DFT results

MoP (I41md), on the lattice of TaP by PBE (remark: without LO-TO splitting) → top zone-centre optical mode 385 1/cm [expt.: unstrained MoP (P-6m2): highest zone-centre phonon 409 cm⁻¹ (single crystal, Raman at room temperature)]
AlB2-type yttrium diboride, uniaxial strain ε = +1% along [11-20] by r2SCAN (remark: without LO-TO splitting) → top zone-centre optical mode 630 1/cm
Zr2TaC2N (P-3m1, #164) by PBEsol (remark: without LO-TO splitting) → top zone-centre optical mode 643 1/cm
ordered Ga0.5Al0.5N (R3m, #160), at a pressure of 4.5 GPa by PBEsol (remark: without LO-TO splitting) → top zone-centre optical mode 728 1/cm
Sc3BPb (Pm-3m) by PET-OMAD-S (machine-learned potential) (remark: without LO-TO splitting) → top zone-centre optical mode 473 1/cm
NiCu2Al (F-43m) by MACE-MPA-0 (machine-learned potential) (remark: without LO-TO splitting) → top zone-centre optical mode 292 1/cm
cubic strontium chloride, at a pressure of 0.5 GPa by PBEsol (remark: without LO-TO splitting) → top zone-centre optical mode 184 1/cm
K4ZnAs2 (R-3m, #166), (0001) plane strained biaxially by +1% by LDA (remark: without LO-TO splitting) → top zone-centre optical mode 336 1/cm
MgAgAs-type ScAuSn by PBEsol (remark: without LO-TO splitting) → top zone-centre optical mode 208 1/cm
LaAuSb2 (P4/nmm, #129) by PBEsol (remark: without LO-TO splitting) → top zone-centre optical mode 158 1/cm
NaCl-type scandium arsenide, (001) plane strained biaxially by -1.2% by MACE-MPA-0 (machine-learned potential) (remark: without LO-TO splitting) → top zone-centre optical mode 240 1/cm
CsNbF6 (cesium hexafluoroniobate) (R-3, #148) by PBEsol (remark: without LO-TO splitting) → top zone-centre optical mode 658 1/cm
hcp cadmium, [0001] axis strained by +1.6%, remaining dimensions unchanged by PBEsol (remark: doubtful; without LO-TO splitting) → top zone-centre optical mode 87 1/cm
LiHgP (F-43m, #216) by LDA (remark: without LO-TO splitting) → top zone-centre optical mode 274 1/cm
B2NP (P3m1, #156) by PBEsol (remark: without LO-TO splitting) → top zone-centre optical mode 960 1/cm
rock-salt zinc oxide, at a pressure of 12 GPa by PET-OMAD-S (machine-learned potential) (remark: without LO-TO splitting) → top zone-centre optical mode 300 1/cm [expt.: ZnO (P63mc) at ambient pressure: highest zone-centre phonon 551.7 cm⁻¹ (single crystal, 10 K, inelastic neutron scattering)]
RuCuAl2 (P4/mmm, #123) by PET-OMAD-S (machine-learned potential) (remark: without LO-TO splitting) → top zone-centre optical mode 407 1/cm
KLaO2 (R-3m, #166) by PBEsol (remark: without LO-TO splitting) → top zone-centre optical mode 413 1/cm
HgF2 (mercuric fluoride) (Fm-3m, #225) by PBEsol (remark: without LO-TO splitting) → top zone-centre optical mode 239 1/cm
InP (indium phosphide), uniaxial strain ε = -2.25% along [001] by PBEsol (remark: without LO-TO splitting) → top zone-centre optical mode 299 1/cm [expt.: unstrained InP (zinc blende, F-43m): highest zone-centre phonon 302 cm⁻¹ (confocal micro-Raman)]
MgAgAs-type LuAuSn by LDA (remark: without LO-TO splitting) → top zone-centre optical mode 148 1/cm
CdTe (cadmium telluride), (001) plane strained biaxially by +2% by PBEsol (remark: without LO-TO splitting) → top zone-centre optical mode 139 1/cm [expt.: unstrained CdTe (F-43m): highest zone-centre phonon 141 cm⁻¹ (Raman scattering)]
hexagonal magnesium diboride, at a pressure of 10 GPa by WC (remark: without LO-TO splitting) → top zone-centre optical mode 711 1/cm
rock-salt magnesium selenide, +5.4% [110]/[001] shear strain by PBEsol (remark: without LO-TO splitting) → top zone-centre optical mode 190 1/cm